La₂Sc₈AlInN₁₂ (space group C2/m)
functional: PBEsol
theoretical energy band gap: 0.54 eV

InGaSbAs (space group R3m), (112̄0) slab, film thickness 4.3 Å
functional: LDA
remark: doubtful: it includes the strain energy of another functional's geometry
E_surf: 0.54 J m⁻²

2H-gallium(II) sulfide, 2D sheet, 1 ML
functional: LDA
VBM depth below vacuum: 6.50 eV
experiment: GaS (P63/mmc): ionisation energy 6.5 eV (ultraviolet photoemission in ultrahigh vacuum)

HfSe2, sheet
functional: HSEsol
theoretical energy band gap: 1.12 eV

ScSbSeTe₂ (space group R3m), 2D sheet, layer count 3
functional: LDA
remark: doubtful
vacuum work function: 5.84 eV

W₂MoS₃Se₃, 2D sheet
functional: PBE
remark: doubtful
electron affinity χ: 3.54 eV

SiHfO4 (space group P4/nbm), (100) surface, 7.5 Å film
functional: r2SCAN
remark: doubtful: it includes the strain energy of another functional's geometry
E_surf: 0.94 J m⁻²

KAgSb₂S₄ (space group C2), (100) slab, film thickness 17.1 Å
functional: PBE+D4
remark: doubtful: it includes the strain energy of another functional's geometry
E_surf: 0.17 J m⁻²